Calculated properties

hexagonal LiO, uniaxial ε_[11-20] = +1%, ε⊥ = 0; HSE06@PBE; calculated band-gap energy: 4.4 eV; vs experiment: unstrained LiO (P63/mmc): optical gap 3.0 eV (powder, 295 K, UV/Vis diffuse reflectance)
Co3Cu3Sn2 (R3m); PBE; mass per unit volume: 9.127 g/cm³; average distance from each atom to its closest neighbor: 2.585 Å; unit-cell parameter a: 4.247 Å; c: 21.13 Å; d_avg (Co site to first-shell neighbours): 2.744 Å